DFT results

orthorhombic CuC₂N₃ (space group #63) / HSE06+D3 (remark: without LO-TO splitting) / ω_max(Γ) 2495 cm⁻¹ [experiment: highest zone-centre phonon 2294 cm⁻¹ (powder, Raman and infrared spectroscopy)]
tetragonal Cu₃AuLi₂ (space group #123), on the lattice of Pd2AuCu3 / r2SCAN meta-GGA (remark: without LO-TO splitting) / ω_max(Γ) 388 cm⁻¹
monoclinic GaB₃As₂PSb (space group #8) / DFT-LDA (remark: without LO-TO splitting) / ω_max(Γ) 675 cm⁻¹
Zn2SSe (space group I-42d), +1% biaxial strain in the (110) plane / HSE06 hybrid DFT (remark: without LO-TO splitting) / ω_max(Γ) 301 cm⁻¹
RbAgO2 (space group Pmmm) / r2SCAN meta-GGA (remark: without LO-TO splitting) / ω_max(Γ) 571 cm⁻¹
trigonal InSbSSe₂ (space group #156), +1.5% shear strain between [11-20] and [1-100] / HSE06+D3(BJ) (remark: without LO-TO splitting) / ω_max(Γ) 246 cm⁻¹
monoclinic Zn₂SnCdTe₄ (space group #12) / HSE06 hybrid DFT (remark: without LO-TO splitting) / ω_max(Γ) 146 cm⁻¹
tetragonal SnCo₂Rh (space group #123) / HSEsol (remark: without LO-TO splitting) / ω_max(Γ) 242 cm⁻¹